CoNiRu (P3m1, #156); DFT-PBEsol; average volume per atom 11.6 Å³/atom
HfAl2F8 (C2/m, #12), biaxial ε∥ = +1%, (010) plane; hybrid DFT (HSE06); average volume per atom 13.8 Å³/atom
LaRuSn (P4/nmm, #129); hybrid DFT (HSE06); average volume per atom 25.1 Å³/atom
wurtzite-stannite Cu2ZnGeS4 (Pmn21); DFT (r2SCAN); average volume per atom 18.5 Å³/atom
Pb5CdS3Te3 (P3m1, #156); DFT (r2SCAN); average volume per atom 29.4 Å³/atom
In3Ga3Sb5As (Pm, #6); r2SCAN+D3(BJ); average volume per atom 31.9 Å³/atom
RhN2 (Pnnm), -0.8% uniaxial strain along [010]; DFT-PBEsol; average volume per atom 9.0 Å³/atom
YRu (Pm-3m, #221), under uniaxial strain of -2.25% in the [111] direction; DFT (r2SCAN); average volume per atom 19.4 Å³/atom
MgZn6Se5Te2 (R3m); DFT (r2SCAN); average volume per atom 24.9 Å³/atom
rutile hafnia; MS2; average volume per atom 12.3 Å³/atom [measured: HfO2 (P21/c): volume = 11.53 Å³/atom (diffraction)]
B3N2Sb (Fmm2, #42); rev-vdW-DF2; average volume per atom 13.5 Å³/atom
HfZrN2 (P-6m2, #187), starting from the P-6m2 structure; DFT-PBEsol; average volume per atom 11.6 Å³/atom
Zn2HgSSe2 (Cmc21, #36); DFT (r2SCAN); average volume per atom 23.7 Å³/atom
Nb2TiSiC4 (P3m1, #156); HSEsol+SOC; average volume per atom 12.6 Å³/atom
Ag3Cu2NiIn2 (R3m), at 15 GPa; DFT (r2SCAN); average volume per atom 14.4 Å³/atom
La2GaAl4Si (Amm2, #38); DFT-PBEsol; average volume per atom 20.8 Å³/atom
ZnGaAlSe3Te (P1, #1); SevenNet-l3i5 (machine-learned potential); average volume per atom 26.8 Å³/atom
MoMnAs (P-43m, #215), under uniaxial strain of -0.75% in the [110] direction; SG4; average volume per atom 15.0 Å³/atom
RbMgP (P4/nmm, #129); DFT (LDA); average volume per atom 25.0 Å³/atom
Pb3SnSeSTe2 (Cm); DFT-PBEsol; average volume per atom 29.6 Å³/atom
Sc5Ga3N8 (C222, #21); hybrid DFT (HSE06); average volume per atom 10.7 Å³/atom
antifluorite rubidium monoxide; DFT-PBEsol; average volume per atom 24.9 Å³/atom [measured: volume = 25.52 Å³/atom (diffraction)]
AuCuIn2Si4 (P3m1); DFT (r2SCAN); average volume per atom 19.1 Å³/atom
Re3S4Se2 (P3m1); r2SCAN+D3(BJ); average volume per atom 19.5 Å³/atom